Experimentally, Mo0.25W0.75S2 (alloy, P63/mmc) has an optical gap of 1.9 eV (1 layer, reflectance contrast at room temperature). Calculations on MoW<sub>3</sub>S<sub>8</sub> in P-6m2, no. 187 with GW (G0W0@PBEsol) yield a theoretical band gap of 1.34 eV.
Calculations on ReMoSe<sub>4</sub> in Cm, no. 8 with SCAN yield a theoretical band gap of 0.00 eV.
Calculations on Ga<sub>3</sub>PAs<sub>2</sub> in Cm, no. 8 (+2% [010] uniaxial strain) with HSE06@PBE yield a theoretical band gap of 1.18 eV.
With PBEsol, we obtain for W3MoO8 in P-6m2 a theoretical band gap of 0.23 eV.
When CuInSe2 (chalcopyrite, I-42d) is measured, the band gap is 1.04 eV. Calculations on copper indium diselenide in P3m1, no. 156 with B3LYP (remark: doubtful: the k-mesh, or the interpolation on it, may be too coarse) yield a theoretical band gap of 0.44 eV.
Measurements on WO3 (phase not stated) find a band gap of 2.7 eV (indirect, approximate). With PBE, we obtain for tungstic oxide in Pm-3m, no. 221 a theoretical band gap of 0.65 eV.
When CuAlSe2 (I-42d) is measured, the band gap is 2.67 eV (chalcopyrite). Calculations on chalcopyrite copper aluminium diselenide with HSE06 yield a theoretical band gap of 2.11 eV.
In the lab, unstrained GaInP2 (alloy, F-43m) shows a band gap of 1.9 eV (295 K). Calculations on GaInP<sub>2</sub> in P3m1, no. 156 (+4.5% (0001) biaxial strain) with HSE06@PBE yield a theoretical band gap of 0.80 eV.
Calculations on MoWSe<sub>2</sub>Te<sub>2</sub> in P-6m2, no. 187 (under biaxial strain of -2.25% in the (0001) plane, other dimensions fixed) with PBEsol+D3(BJ) yield a theoretical band gap of 0.37 eV.
With r2SCAN, we obtain for ZnMgSSe in P3m1, no. 156 (+3% (0001) biaxial strain) a theoretical band gap of 2.16 eV.
Experiment gives SnSe2 (P-3m1) a band gap of 1.02 eV. With PBEsol+SOC, we obtain for 1T-SnSe2 in P-3m1 a theoretical band gap of 0.24 eV.
Calculations on PbHgSe<sub>2</sub> in P3m1, no. 156 with mBJ yield a theoretical band gap of 1.02 eV.
As measured, unstrained CdZnSe2 (alloy, F-43m) has a band gap of 2.1 eV (experimental value quoted from Adachi's 2009 compilation). With vdW-DF-cx, we obtain for CdZnSe2 in R3m (+1% biaxial strain in the (0001) plane) a theoretical band gap of 0.82 eV.
With r2SCAN, we obtain for YCrO3 in R-3c (-0.5% biaxial strain in the (0001) plane) a theoretical band gap of 2.52 eV.
With HSE06@PBE, we obtain for Zn2Sn3O8 in P63mc a theoretical band gap of 3.23 eV.
Calculations on NaK<sub>4</sub>Cl<sub>5</sub> in I4/m, no. 87 (4 GPa) with PBE yield a theoretical band gap of 5.54 eV.